Computed values

formula & symmetry & case & theory & remark & ionisation energy [eV] & measured \\
\hline
potassium scandium bromide (KScBr$_4$) & Cmmm, no. 65 & (010) facet, 5.3 Å thick & PBEsol & - & 6.28 & - \\
LiF & Fm-3m & (001) surface, 13.7 Å film & LDA & - & 8.04 & LiF (Fm-3m): ionisation energy 12 eV (photoemission threshold, Eg + Ea) \\
β-HgS & - & (110) facet, 12.5 Å thick & PBEsol & - & 5.51 & HgS (phase not stated): ionisation energy 5.9 eV (photoelectric threshold) \\
tin zinc selenide (SnZnSe$_2$) & R3m, no. 160 & ultrathin sheet, 2 ML & r²SCAN+D3(BJ) & doubtful & 6.47 & - \\
zinc-blende GaN & F$\bar{4}$3m, no. 216 & (110) facet, 11.0 Å thick & PBE0@PBE & - & 6.95 & GaN (P63mc): ionisation energy 7.5 eV (p-type; sum of electron affinity and band gap) \\
ordered Ga$_{0.5}$Al$_{0.5}$P$_{0.75}$As$_{0.25}$ & Cm, no. 8 & (010) facet, 7.8 Å thick & HSE06@PBE & - & 6.02 & - \\
Li$_2$Sr$_2$CTe & Pmn2$_1$, no. 31 & (100) facet, 8.2 Å thick & PBE+D3(BJ) & - & 1.63 & - \\
lithium gallium chloride (LiGaCl$_4$) & C2/m, no. 12 & ultrathin sheet, 2 ML & PBEsol+D3(BJ) & - & 7.87 & - \\
BiSbSeTe$_2$ & R3m, no. 160 & ultrathin sheet, 2 ML & PBE+D3(BJ) & doubtful & 5.43 & - \\
potassium sulfide (K$_2$S) & Fm$\bar{3}$m, no. 225 & (111) facet, 17.2 Å thick & HSEsol & - & 3.92 & - \\
ordered MgS$_{0.6}$Se$_{0.4}$ & Cm, no. 8 & (010) facet, 4.1 Å thick & PBEsol & - & 6.61 & - \\
Be2PI & R3m & sheet, 3 layers & PBE+D3(BJ) & doubtful & 5.23 & - \\
ordered GeS$_{0.5}$Se$_{0.5}$ & P2$_1$/m, no. 11 & ultrathin sheet, 2 ML & rev-vdW-DF2 & - & 4.89 & GeS0.5Se0.5 (alloy, Pnma): ionisation energy 5.6 eV (XPS) \\
diamond-cubic Ge & Fd$\bar{3}$m, no. 227 & (001) facet, H-capped slab of thickness 21.3 Å & rSCAN & - & 4.61 & - \\
HfSSe & - & neutral Hf vacancy in a sheet, 36-atom cell & PBE & - & 6.23 & - \\
layered hexagonal AlN & P63/mmc & (11-20) surface, 5.0 Å film & r²SCAN+D3(BJ) & - & 5.24 & AlN (P63mc): ionisation energy 9.5 eV (air-exposed epitaxial film, unchanged after sputter and anneal, synchrotron ARUPS) \\
ordered Sb$_2$S$_{1.5}$Te$_{1.5}$ & Cm, no. 8 & ultrathin sheet, 3 ML & revPBE+D3 & doubtful & 5.50 & - \\
Ge5STe4 & Cm & (010) surface, 4.1 Å film & HSE06@PBE & - & 4.72 & - \\
ordered Cd$_{0.5}$Hg$_{0.5}$S$_{0.5}$Se$_{0.5}$ & R3m, no. 160 & (11$\bar{2}$0) facet, 6.3 Å thick & HSEsol & - & 6.09 & - \\
CdI2-type SnSe$_2$ & - & ultrathin sheet, 1 layer thick & MS2 & - & 6.23 & - \\
titanium tin oxide (TiSnO$_4$) & I$\bar{4}$m2, no. 119 & (100) facet, 5.8 Å thick & HSE03 & - & 7.30 & - \\
ordered Na$_{0.5}$Li$_{0.5}$AlSe$_2$ & C222$_1$, no. 20 & (010) facet, 9.6 Å thick & PBEsol & - & 4.60 & - \\
ZnTe & F-43m & (110) surface, 17.5 Å film & r2SCAN & - & 5.41 & ionisation energy 5.76 eV ((110) face) \\
zirconium tin sulfide (ZrSnS$_4$) & P2/m, no. 10 & ultrathin sheet, 2 ML & r2SCAN & - & 6.91 & - \\
InBiSb$_4$Se$_6$Te$_3$ & - & ultrathin sheet & HSE06 & doubtful & 5.74 & - \\
orthorhombic GeSe & - & ultrathin sheet, 3 ML & rSCAN & - & 4.77 & GeSe (orthorhombic layered, Pnma): ionisation energy 5.48 eV (XPS) \\
orthorhombic AgInS$_2$ & - & (010) facet, 4.1 Å thick & PBEsol & - & 5.90 & - \\
brucite MgH$_2$O$_2$ & P$\bar{3}$m1, no. 164 & ultrathin sheet, 5 ML & HSE06@PBE & - & 5.89 & - \\
WSeTe & P$\bar{3}$m1, no. 164 & ultrathin sheet, 4 ML & rSCAN & - & 4.30 & - \\
alpha-quartz SiO$_2$ & - & (0001) facet, 7.3 Å thick & PBE & - & 8.43 & SiO2 (amorphous): ionisation energy 9.4 eV \\
WTe2 & R3m & sheet, 1 layer & PBE & - & 4.67 & - \\
ordered In$_{0.5}$Ga$_{0.5}$Se & R3m, no. 160 & ultrathin sheet, 2 ML & SCAN & doubtful & 5.57 & - \\